With HSE06+D3, we obtain for trigonal Sn2Na2Rb2Sb2BrCl (space group P-3m1, No. 164) a calculated band gap of 1.71 eV.
With DFT (r2SCAN), we obtain for orthorhombic BiLa3O7 (space group Cmcm, No. 63) a volumetric mass density of 7.09 g/cc, a formation energy with respect to competing phases of 10 meV atom⁻¹ and an energy of cohesion of 6.01 eV atom⁻¹.
Calculations on cubic bismuth monotelluride (BiTe) (space group Fm-3m, No. 225) with r2SCAN+rVV10, from the optical spectrum yield an intraband plasma frequency of 10.19 eV.
With hybrid DFT (HSE06), we obtain for rhombohedral InCdPS (space group R3m, No. 160) (non-spin-polarized) a calculated direct gap Eg^dir of 1.32 eV and a volumetric mass density of 4.70 g/cc.
Calculations on hexagonal Al3IrTa2 (space group P6_3/mmc, No. 194) with DFT-PBEsol yield an enthalpy of formation of -0.56 eV atom⁻¹.
Calculations on rhombohedral RhCrBi2O6 (space group R3, No. 146) (wavelength: 193) with HSE06 with independent particles, at long wavelengths yield a HSE06 independent-particle refractive index in the long-wavelength limit of 2.51 and a static birefringence Δn (HSE06, IPA) of 0.051.
Calculations on rhombohedral Ba6N2Se3 (space group R-3c, No. 167) with hybrid DFT (HSE06) yield a calculated direct gap Eg^dir of 2.60 eV, a volumetric mass density of 5.38 g/cc and a formation energy with respect to competing phases of 12 meV atom⁻¹.
With DFT (r2SCAN), we obtain for V11ReSi4 (space group P-4m2) a shear modulus of elasticity of 98 GPa and a Young's modulus of 255 GPa.
With DFT (r2SCAN), we obtain for monoclinic hafnium titanate (HfTiO4) (space group P2_1, No. 4) an enthalpy of formation of -3.52 eV atom⁻¹. When HfTiO4 (orthorhombic alpha-PbO2 type, disordered, Pbcn) is measured, the formation enthalpy is -2034 kJ/mol (powder, 298 K, oxide-melt solution calorimetry with tabulated oxide enthalpies).
With perturbation theory (r2SCAN), we obtain for Y3AlTe4Se2 (space group Cmc21) (temperature: 900, bands: hse06, carriers: holes, doping: 19) an ε_inf specified in the AMSET settings of 8.0.
With DFT (r2SCAN), we obtain for triclinic Co5Si9P (space group P-1, No. 2) a volume of 12.4 A^3/atom.
Calculations on rhombohedral RbTe2O6 (space group R-3m, No. 166) with r2SCAN, of the electrons alone, at long wavelengths yield a birefringence δ of 0.371 and an index of refraction of 2.340.